Ta4RuNi [I422, #97] by DFT-PBE => volume 16.5 Å³/atom
Li4CoCuIn2 [R3m, #160] by DFT-PBEsol (remark: doubtful) => maximum spin magnetic moment on a single atom 0.262 μB
Ga4Te3Se [P3m1, #156], cadmium-for-gallium substitution (Cd_Ga) (site 3 of 4), 6.25% Cd by PBE+D3(BJ) (remark: doubtful: the moment doesn't fit the electron count, so bands are partly filled on this k-mesh) => M_tot per cell 0.552 μB, maximum spin magnetic moment on a single atom 0.029 μB
alpha-cadmium indium selenide, silver-for-cadmium substitution (Ag_Cd), 1 in 4 by PW91 (remark: doubtful: it includes the strain energy of another functional's geometry) => energy of substitution 1.87 eV
Bi2Sb4Te9 [P1, #1], neutral vacant tellurium site (Va_Te) (site 1 of 9), 30-atom cell by r2SCAN0 => computed largest gap near EF 1.378 eV, computed ε(lowest unoccupied) − ε(highest occupied) 1.378 eV
Nb3C2N [P6_322, #182] by WC (remark: doubtful: it includes the strain energy of another functional's geometry) => excess enthalpy over a mechanical mixture of P63/mmc NbN and P63/mmc NbC -8.945 meV/atom
face-centered cubic lithium, neutral native lithium interstitial (Li_i), 36-atom cell by DFT-PBEsol => maximum host-atom displacement 1.184 angstrom
c-sodium thiophosphate (001), 10.4 Å film by DFT-PBEsol => ⟨dNN⟩ 2.342 angstrom, film thickness (nucleus to nucleus) 9.397 angstrom, smallest interatomic separation 2.046 angstrom
Pt2STe [R3m] by PBE+D3(BJ) => near-Fermi-level density of states (DOS, window half-width ≈ 0.2 eV) 0.530 states/eV per atom, mean carrier speed at the Fermi energy 6.529 10⁵ m/s
Ga2AlAs2Sb (010) [Imm2, #44], 6.2 Å film by HSEsol => valence band maximum below the vacuum level 5.24 eV
Al3PAs2 (100) [I-4m2, #119], 9.9 Å film by DFT (r2SCAN) => EA 4.61 eV
bismuth telluroiodide [P6_3mc, #186], 2D form, 2 layers by rVV10 (remark: doubtful) => valence band maximum below the vacuum level 5.23 eV
cubic mercury telluride [F-43m, #216], selenium-for-tellurium substitution (Se_Te), 1 in 16 by DFT-PBEsol => computed ε(lowest unoccupied) − ε(highest occupied) 0.000 eV
Co3NiSi4 [R3, #146], neutral vacant nickel site (Va_Ni), 32-atom cell by DFT (r2SCAN) => near-Fermi-level density of states (DOS, window half-width ≈ 0.4 eV) 0.346 states/eV per atom
In3Ga2Sb5 (100) [C2, #5], 15.1 Å film by SevenNet-0+D3(BJ) (machine-learned potential) => surface energy per unit area 0.61 J/m2
Ga2AlAsSb2 [Imm2], (010) surface, 8.6 Å film by PET-OMat-S+D3(BJ) (machine-learned potential) => surface energy per unit area 0.71 J/m2
GaAl6 [C2/m, #12] by DFT (LDA) => near-Fermi-level density of states (DOS, window half-width ≈ 0.2 eV) 0.395 states/eV per atom
B1 yttrium bismuthide (110), 8.8 Å film by DFT-PBEsol => work function φ 3.85 eV
HfSnO4 [Cmmm, #65], neutral vacant oxygen site (Va_O) (next to 1 Hf and 2 Sn), 24-atom cell by DFT (LDA) => computed largest gap near EF 1.045 eV, computed ε(lowest unoccupied) − ε(highest occupied) 1.045 eV
In2AlNP2 [P3m1, #156] by DFT-PBEsol => cell length a 3.841 angstrom, lattice constant c 9.514 angstrom
GaSBr, sheet by PBEsol+D3(BJ) => EA 4.88 eV
CsRbSnI6 [F-43m, #216], aluminum-for-tin substitution (Al_Sn), 1 in 4 by HSE03 => computed largest gap near EF 1.477 eV, computed ε(lowest unoccupied) − ε(highest occupied) 0.000 eV, M_tot per cell 1.022 μB, maximum spin magnetic moment on a single atom 0.081 μB
H5As2PO10 [P-1, #2] by rev-vdW-DF2 => volume 9.7 Å³/atom
fcc actinium (110), 5.9 Å film by DFT (LDA) (remark: doubtful: it includes the strain energy of another functional's geometry) => surface energy per unit area 0.84 J/m2
VO2(B) [C2/m], (001) surface, 12.3 Å film by revPBE => work function φ 4.51 eV [experiment: VO2 (P21/c): work function = 4.81 eV]
Au2As2P [C2/m] by DFT (r2SCAN) => excess enthalpy over a mechanical mixture of C2/m Au2P3 and C2/m Au2As3 60.24 meV/atom
SiO2 [Pna21] by HSE03 => computed lowest direct bandgap 7.150 eV [experiment: SiO2 (P42/mnm): optical gap = 8.75 eV (single crystal, 290 K, optical absorption threshold)]
LaNiAlSb (100) [Pmn2_1, #31], 6.3 Å film by DFT-PBE => computed bandgap 0.00 eV
Al2O3, (100) film, about 12 Å thick by DFT-PBEsol => EA 2.75 eV
MgZnHf2O6 [R3, #146] by MACE-MPA-0+D3(BJ) (machine-learned potential) => arithmetic mean of the Voigt and Reuss shear moduli 82.39 GPa, Young's modulus (Voigt–Reuss–Hill average) 211.9 GPa, maximum zone-centre vibrational frequency of the computational cell 742.7 cm⁻¹, polycrystalline Poisson's ratio ν (Hill average) 0.286, longitudinal acoustic velocity (polycrystalline average) 5.935 km/s, transverse acoustic velocity vT in polycrystalline form 3.249 km/s
osmium [P6_3/mmc, #194] by DFT-PBEsol => near-Fermi-level density of states (DOS, window half-width ≈ 0.2 eV) 0.584 states/eV per atom, mean carrier speed at the Fermi energy 8.024 10⁵ m/s
NbSiC2 [R3m], (11-20) surface, 9.6 Å film by DFT-PBE => near-Fermi-level density of states (DOS, window half-width ≈ 0.2 eV) 0.322 states/eV per atom